First-principles data

compound, space group, system, measured, method, remark, result
Li2CuAlAs2, "R3m, No. 160", "(11-20) facet, 4.1 Å thick layer", -, GGA-PBEsol, -, electron affinity 2.74 eV
Be2ZnCdO4, "Pm, No. 6", -, -, DFT-LDA, -, mixing energy relative to BeZnO2 and BeCdO2 in the Pmn21 structure 39.52 meV atom⁻¹
InAlGa2P4, "Cm, No. 8", "(010) facet, 9.9 Å thick layer", -, GGA-PBEsol, doubtful: it includes the strain energy of another functional's geometry, surface energy σ 0.73 J/m²
ordered GaTe0.5Se0.5, "P-3m1, No. 164", "neutral interstitial Cu atom (Cu_i), relative to the pure elements, supercell of 32 atoms", -, PBE+D3(BJ), doubtful, E_form 1.36 eV
Hf2ZrSe6, -, sheet, -, HSE03, -, electron affinity 4.93 eV
ordered In0.5Al0.5N, "Cm, No. 8", "(010) facet, 8.3 Å thick layer", -, r²SCAN, -, IP 5.44 eV
Hg2Zn3S2Te3, "Cm, No. 8", "Cu atom occupying a Zn lattice site (CuZn) (site 1 of 3), 1 in every 9 substituted", -, GGA-PBEsol, -, a 7.258 Å; unit-cell edge length b 4.199 Å; unit cell dimension c 17.62 Å; mean dopant-site bond length (CN = 4) 2.514 Å; lattice volume change on a per-atom basis -1.276 %
2H β-GaSe, -, "atomically thin sheet, 3 ML", GaSe (P-6m2): ionisation energy 5.4 eV (ultraviolet photoemission in ultrahigh vacuum), PBEsol+D3(BJ), -, IP 5.27 eV
MgZnO2, Amm2, -, "MgZnO2 (alloy, P63mc): band gap 4.5 eV (film)", HSE06@PBE, -, calculated maximum bandgap in the neighbourhood of the Fermi energy 3.477 eV; calculated occupied-unoccupied gap 3.477 eV
SnGeSSe3, "Pm, No. 6", "atomically thin sheet, 1 monolayer", -, PET-MAD-S 1.6+D3(BJ) (machine-learned potential), -, cleavage energy E_cl 0.33 J/m²
MgGeN2, "R-3m, No. 166", "(10-10) facet, 5.1 Å thick layer", -, GGA-PBE, doubtful: it includes the strain energy of another functional's geometry, surface energy σ 1.59 J/m²
CoPt2Ni, "Pmmm, No. 47", "(110) facet, 8.7 Å thick layer", -, GGA-PBEsol, -, net magnetization 0.86 μB/atom
IrSnO4, Cmmm, "(100) surface, 13.3 Å film", -, GGA-PBE, -, net magnetization 0.08 μB/atom
PtSn4, C2/c, "neutral O interstitial, 30-atom cell, Sn-rich", -, r²SCAN, -, E_form -1.85 eV
LiPtF6, "R-3, No. 148", "neutral Pt on the Li site (PtLi), calculated in a cell of 32 atoms", -, GGA-PBEsol, -, N(E) within ~0.4 eV of E_F 0.529 states/eV per atom
HfZr2N3, "P-3m1, No. 164", "(10-10) facet, 11.1 Å thick layer", -, optB86b-vdW, doubtful: it includes the strain energy of another functional's geometry, surface energy σ 2.90 J/m²
hexagonal close-packed Y, -, "(10-11) facet, 8.2 Å thick layer", -, GGA-PBE, -, N(E) within ~0.2 eV of E_F 2.211 states/eV per atom
Ge3Si3N8, Imm2, "B substituting for Ge (6-fold site), 1 in 6", -, DFT-LDA, doubtful: it includes the strain energy of another functional's geometry, substitution energy E_sub 1.37 eV
FeB-type LaSi, "Pnma, No. 62", "(010) facet, 7.9 Å thick layer", -, GGA-PBEsol, -, electron work function 2.94 eV
pyrophanite (MnTiO3), "R-3, No. 148", -, "ordered moment 4.55 μB (for Mn, at 4.2 K, by neutron diffraction)", GGA-PBEsol, -, highest spin moment of any atom 4.228 μ_B
ThHfPd6, "P6_3/mmc, No. 194", -, -, GGA-PBEsol, -, atomic volume 16.7 Å^3/atom
B3Al2As5, "C2, No. 5", "(100) facet, 8.2 Å thick layer", -, r²SCAN, -, average nearest-neighbor distance 2.178 Å; film thickness measured between the outermost atomic centers 7.719 Å; shortest interatomic contact 2.018 Å
stishovite (SiO2), "P4_2/mnm, No. 136", "(100) facet, 6.4 Å thick layer", SiO2 (amorphous): ionisation energy 9.4 eV, HSE06@PBE, -, IP 10.09 eV
CuAu, "C2/m, No. 12", "(010) facet, 13.7 Å thick layer", -, PBE+D3(BJ), -, electron work function 4.67 eV
HfZrSe3Te, "P3m1, No. 156", "neutral Hf on the Zr site (HfZr), relative to the pure elements, supercell of 24 atoms", -, PET-OMAD-S (machine-learned potential), doubtful: it includes the strain energy of another functional's geometry, E_form 0.10 eV
ZrTaC2, "R-3m, No. 166", -, -, GGA-PBEsol, -, a 3.210 Å; unit cell dimension c 15.82 Å; calculated density 10.45 g/cc; average nearest-neighbor distance 2.254 Å; shortest interatomic contact 2.234 Å
In2GaAl2P5, R3m, -, -, r2SCAN+rVV10, doubtful, electron band mass 0.16 m_0
HfGa, "P-6m2, No. 187", "(11-20) facet, 10.9 Å thick layer", -, RPBE, doubtful: it includes the strain energy of another functional's geometry, surface energy σ 1.25 J/m²
HfS3, "P2_1/m, No. 11", "atomically thin sheet, 2 ML", -, DFT-LDA, -, cleavage energy E_cl 0.30 J/m²
Ga2AsI, "Cm, No. 8", -, -, rVV10, -, atomic volume 29.7 Å^3/atom
Zr4Nb2SiCN4, Cm, -, -, GGA-PBEsol, -, formation energy from the elements -0.92 eV/atom
ordered Sr0.6Ca0.4O, "C2/m, No. 12", "neutral O-site vacancy (VO) (next to 1 Ca and 5 Sr), calculated in a cell of 30 atoms", -, RPBE, -, total spin magnetic moment of the cell 0.000 μ_B; highest spin moment of any atom 0.000 μ_B